galenobismutite (Bi2PbS4) by r²SCAN0 (remark: it relaxed far from the starting structure) → c33 72.9 GPa, c44 31.0 GPa, c66 14.5 GPa
matlockite-type SrClF (space group P4/nmm) by DFT (LDA) → c33 91.3 GPa, c44 32.5 GPa, c66 36.1 GPa; vs experiment: C33 = 76.8 GPa (ultrasonic and Brillouin scattering), C44 = 28.7 GPa (ultrasonic and Brillouin scattering), C66 = 31.5 GPa (ultrasonic and Brillouin scattering)
hexagonal close-packed Lu by revPBE+D3 → c33 102 GPa, c44 34.3 GPa, c66 35.1 GPa; vs experiment: C33 = 80.86 GPa (single crystal, ultrasonic), C44 = 26.8 GPa (single crystal), C66 = 28.03 GPa (hcp, single crystal, 198 K)
Ca2Fe2O5 (space group Pnma) by DFT-PBE → c33 190 GPa, c44 59.2 GPa, c66 56.3 GPa